First-principles data

crystal & symmetry & system & functional & mean atomic volume [A^3/atom] & lab value \\
\hline
AlPO4 & I-4 & +2% biaxial strain in the (001) plane & PET-MAD-S 1.6 (machine-learned potential) & 16 & unstrained AlPO4 (I-4): volume = 12.94 Å³/atom (diffraction) \\
FePd3Ni3Al & P-4m2 & - & DFT (PBEsol) & 13 & - \\